orthorhombic TaTiO₄(0 1 0) slab in Cmmm, t_film = 10.2 Å
functional: vdW-DF-C09
magnetic moment per atom: 0.13 μB/atom

delafossite PtCoO₂(112̄0) slab, t_film = 4.2 Å
functional: DFT-LDA
magnetic moment per atom: 0.30 μB/atom

L12 Fe₃Pt(1 1 1) slab, t_film = 8.5 Å
functional: GGA-PBE
magnetic moment per atom: 2.16 μB/atom

hexagonal Cs₂TiPCl(112̄0) slab in P6̄m2, t_film = 6.4 Å
functional: HSE06 hybrid DFT
magnetic moment per atom: 0.13 μB/atom

NiAs-type CrTe(101̄0) slab in P6₃/mmc, t_film = 7.0 Å
functional: DFT-LDA
magnetic moment per atom: 1.83 μB/atom

orthorhombic CoFe(1 0 0) slab in Cmmm, t_film = 7.0 Å
functional: r2SCAN meta-GGA
magnetic moment per atom: 2.39 μB/atom

Fe₂Ni, (101̄0) surface slab, slab thickness ca. 10 Å, Miller indices {211} referred to the underlying cubic lattice
functional: GGA-PBE
magnetic moment per atom: 1.84 μB/atom

CsCl-type MnPd(1 1 0) slab, t_film = 13.0 Å
functional: r2SCAN meta-GGA
remark: not the ground state
magnetic moment per atom: 2.30 μB/atom

FeCoNi in Imm2
functional: PW91
magnetic moment per atom: 1.58 μB/atom
measured: Fe0.3333Co0.3333Ni0.3333 (alloy, Fm-3m): saturation moment per atom 1.7 μB (5 K, SQUID magnetometry)

NiAs-type CrSb(101̄0) slab, t_film = 3.5 Å
functional: GGA-PBEsol
magnetic moment per atom: 1.62 μB/atom

CdCl2-type NiI₂, atomically thin sheet, 1-layer
functional: LDA (VWN)
remark: not the ground state
magnetic moment per atom: 0.65 μB/atom

rock-salt NiO(0 0 1) slab, t_film = 4.1 Å
functional: GGA-PBE
remark: not the ground state
magnetic moment per atom: 0.84 μB/atom

L10 PtFe in P4/mmm, (110) surface, 3.8 Å film
functional: AM05
magnetic moment per atom: 1.78 μB/atom

orthorhombic PtNi₅(1 0 0) slab in Cmmm, t_film = 7.2 Å
functional: GGA-PBE
magnetic moment per atom: 0.64 μB/atom

orthorhombic CrAs in Pnma
functional: GGA-PBE
magnetic moment per atom: 1.22 μB/atom
measured: CrAs (zincblende, F-43m): saturation moment per atom 1.5 μB (film, 300 K, epitaxial on GaAs(001), field in plane, SQUID magnetometry)

tetragonal IrMn in P4/mmm
functional: DFT-LDA
remark: doubtful
magnetic moment per atom: 0.39 μB/atom